Formula  Space group  System  Functional  Remark  Result  experiment
As2Sb2S3Te3  P-1  -  HSE06@PBE  -  theoretical energy band gap 0.62 eV  -
MgAuGa  P31m, #157  Ag-for-Au substitution (next to 6 Ga and 3 Mg), 1-in-9 replacement  GGA-PBEsol  -  a-axis lattice constant 7.415 Å; c 3.308 Å; average distance from the dopant site to its 9 nearest neighbors 2.737 Å; volume change per atom -0.402 %  -
(110)-oriented NbTaMo2 surface  Fm-3m, #225  4.5 Å slab  PET-OMAD-S (machine-learned potential)  -  E_surf 2.71 J/m²  -
Cu6AlSn  Pmm2, #25  neutral vacancy on the Cu sublattice (site 2 of 4), 32-atom simulation cell  r²SCAN  -  N(E) within ~0.4 eV of EF 0.294 states/eV per atom  -
Sb2S3  C2/m, #12  Ge-for-Sb substitution (3-fold site), 1-in-12 replacement  r2SCAN+rVV10  -  theoretical largest energy gap near the Fermi level 0.986 eV; theoretical energy gap between occupied and unoccupied states 0.000 eV  undoped Sb2S3 (orthorhombic stibnite, Pnma): band gap = 1.7 eV (single crystal, optical absorption)
NiRuSi4  P4/mmm, #123  -  GGA-PBE  doubtful: the cell and its end members may not have kept one structure  energy of mixing ΔE_mix (reference states: NiSi2 and RuSi2, both in space group Fm-3m) -54.81 meV per atom  -
W2SeTe3  P3m1  -  PBE0@PBE  -  theoretical largest energy gap near the Fermi level 1.859 eV; theoretical energy gap between occupied and unoccupied states 1.859 eV  -
In2Al2Se3Te3  -  neutral Te-on-In antisite (5-fold site) in a sheet, vs. pure elements, 20 atoms/cell  AM05  doubtful: it includes the strain energy of another functional's geometry  defect formation energy 1.41 eV  -
ZrCl3  P63/mcm, #193  neutral interstitial Zr, 24-atom simulation cell  LDA  -  N(E) within ~0.4 eV of EF 0.502 states/eV per atom  -
Ti3Zn3N  Fd-3m, #227  -  r²SCAN  -  N(E) within ~0.4 eV of EF 0.663 states/eV per atom  -
Nb3S2O2  Pm, #6  -  GGA-PBE  -  avg. NN distance (Nb) 2.140 Å  -
zinc-blende AlP  F-43m  -  GFN1-xTB (tight binding)  -  cell volume per atom 21.5 Å³/atom  -
(001)-oriented WGeSi surface  Cmcm, #63  9.2 Å slab  LDA  -  work function Φ 4.63 eV  -
Hf5TiC6  C2/m, #12  -  GGA-PBEsol  -  shortest interatomic distance d_min 2.236 Å  -
MgZnCl4  Pc  -  GGA-PBEsol  -  CBM effective mass 0.46 m₀  -
Ba2ZrSnO6  Fm-3m, #225  -  GGA-PBE  -  cell volume per atom 15.0 Å³/atom  -
ZrSn3Se8  P-3m1, #164  freestanding sheet, 2 monolayers  PET-OMAD-S+D3(BJ) (machine-learned potential)  -  energy of cleavage 0.62 J/m²  -
Hf4CN3  Pm-3m  -  GGA-PBE  -  mass per unit volume 13.31 g/cm3; average distance from each atom to its closest neighbor 2.288 Å; a-axis lattice constant 4.576 Å; average distance d_avg from N to the 6 nearest atoms 2.288 Å; average distance d_avg from C to the 6 nearest atoms 2.288 Å  -
SiGe5C6  P31m, #157  -  LDA  -  heat of formation 0.28 eV atom⁻¹  -
HfNF  F-43m, #216  -  HSE06@PBE  -  theoretical largest energy gap near the Fermi level 5.549 eV; theoretical energy gap between occupied and unoccupied states 5.549 eV  -
Sr2ZrTiO6  I4/m, #87  -  GGA-PBEsol  -  theoretical energy band gap 2.67 eV  -
Hf3Ti2N5  C2/m, #12  -  r²SCAN  -  N(E) within ~0.4 eV of EF 0.380 states/eV per atom  -
SnPt4Se10  C2/m, #12  -  PET-MAD-S 1.6 (machine-learned potential)  doubtful: it includes the strain energy of another functional's geometry  heat of formation -0.42 eV atom⁻¹  -
GeBiSb3Se7  P3m1  Ti substituting for Sb (site 2 of 3), 1 in 12  LDA  doubtful: the moment doesn't fit the electron count, so bands are partly filled on this k-mesh  theoretical largest energy gap near the Fermi level 0.384 eV; theoretical energy gap between occupied and unoccupied states 0.000 eV  -